Simulation summary

| compound | space group | system | experiment | functional | remark | calculated largest energy gap near the Fermi level [eV] | calculated HOMO-LUMO gap [eV] |
|---|---|---|---|---|---|---|---|
| rhombohedral GaInP2 | No. 160 | Cd_In (site 2 of 2), biaxially strained by -1% in the (0001) plane ({111} in cubic notation), substituted fraction 1/8 | undoped GaInP2 (alloy, F-43m): band gap = 1.9 eV (295 K) | DFT (PBE) | doubtful: the moment doesn't fit the electron count, so bands are partly filled on this k-mesh | 0.500 | 0.000 |
| monoclinic CdO4Zn3 | No. 6 | at a (001) biaxial strain of -1.5%, indices referred to the ordered structure's axes | CdO4Zn3 (alloy, P63mc): band gap = 2.46 eV (film, near-band-edge luminescence) | HSE06 hybrid DFT | - | 1.881 | 1.881 |
| orthorhombic AlInMnO4 | No. 74 | - | - | DFT (PBEsol) | not the ground state | 0.497 | 0.497 |
| monoclinic AlN4Sc2Y | No. 8 | - | - | DFT-LDA | - | 0.316 | 0.316 |
| tetragonal Ba2O6PbTi | No. 99 | Ti_i⁰, supercell of 30 atoms | - | HSEsol | - | 2.259 | 2.259 |
| molybdenum diselenide (MoSe2) | - | sheet | - | GFN1-xTB (tight binding) | - | 1.301 | 1.301 |
| tetragonal Al2PSb | No. 115 | - | - | revTPSS | - | 0.650 | 0.650 |
| chalcopyrite MgSiN2 | I-42d | - | MgSiN2 (Pna21): band gap = 5.6 eV (X-ray emission and absorption) | HSE06@PBE | - | 4.789 | 4.789 |